GaScAl2O6 (I-42m) was studied in PBEsol, where its lowest optical phonon at the zone centre (negative if imaginary) equals -316.3 cm⁻¹.
orthorhombic ordered In0.5Ga0.5As0.5Sb0.5 (Pmm2) ((001) in-plane biaxial strain of -1.2%) was studied in PBE, where its lowest optical phonon at the zone centre (negative if imaginary) equals 47.46 cm⁻¹.
Within PET-OMat-S (machine-learned potential), ScAu2 (I4/mmm) is found to have a lowest optical phonon at the zone centre (negative if imaginary) of 87.65 cm⁻¹.
InGa2Al2P5 (R3m) was studied in GFN1-xTB (tight binding), where its lowest optical phonon at the zone centre (negative if imaginary) equals 42.50 cm⁻¹.
orthorhombic Ga3PAs2 (Imm2) (-2.25% strain along [001], no Poisson relaxation) was studied in PET-OMAD-S (machine-learned potential), where its lowest optical phonon at the zone centre (negative if imaginary) equals 68.72 cm⁻¹.
rhombohedral Li5NCl2 (R-3m) (P = 6 GPa) was studied in PET-MAD-S 1.6+D3(BJ) (machine-learned potential), where its lowest optical phonon at the zone centre (negative if imaginary) equals 138.2 cm⁻¹.
Within PBE, wurtzite gallium arsenide is found to have a lowest optical phonon at the zone centre (negative if imaginary) of 55.75 cm⁻¹.
trigonal BAlN2 (P3m1) was studied in PBE, where its lowest optical phonon at the zone centre (negative if imaginary) equals 304.7 cm⁻¹, its mean electronic relative permittivity equals 4.904, its long-wavelength refractive index (mean over directions) equals 2.215 and its birefringence (extraordinary less ordinary index) equals -0.008.
Within r2SCAN, rhombohedral BiKTe2 (R-3m) is found to have a lowest optical phonon at the zone centre (negative if imaginary) of 58.76 cm⁻¹, a mean electronic relative permittivity of 10.16 and a long-wavelength refractive index (mean over directions) of 3.188.
trigonal ordered Mg0.5Cd0.5S (P3m1) (uniaxial strain ε = -2% along [11-20]) was studied in PBEsol, where its lowest optical phonon at the zone centre (negative if imaginary) equals 57.07 cm⁻¹, its mean electronic relative permittivity equals 5.030 and its long-wavelength refractive index (mean over directions) equals 2.243.
cubic MoNaS3 (Pm-3m) (P = 6 GPa) was studied in MACE-MPA-0 (machine-learned potential), where its lowest optical phonon at the zone centre (negative if imaginary) equals -140.7 cm⁻¹.
rhombohedral MgSrS2 (R-3m) was studied in PET-MAD-S 1.6 (machine-learned potential), where its lowest optical phonon at the zone centre (negative if imaginary) equals 136.5 cm⁻¹.
Within MACE-MPA-0 (machine-learned potential), rhombohedral In2ScLaO6 (R32) is found to have a lowest optical phonon at the zone centre (negative if imaginary) of -232.2 cm⁻¹.
Within r2SCAN, orthorhombic ordered Ba0.5Ca0.5HfO3 (Amm2) is found to have a lowest optical phonon at the zone centre (negative if imaginary) of -85.34 cm⁻¹, a mean electronic relative permittivity of 4.148 and a long-wavelength refractive index (mean over directions) of 2.037.
Experimentally, unstrained SiC (4-layer polytype, P63mc) has an electronic permittivity of 6.78 (along c, fit to measured refractive indices). Within PBEsol, 4H-silicon carbide (P63mc) (uniaxial strain ε = -1% along [0001]) is found to have a lowest optical phonon at the zone centre (negative if imaginary) of 188.7 cm⁻¹ and a mean electronic relative permittivity of 7.131.
Within SevenNet-l3i5 (machine-learned potential), monoclinic SnGaScO5 (P2/m) is found to have a lowest optical phonon at the zone centre (negative if imaginary) of 57.86 cm⁻¹.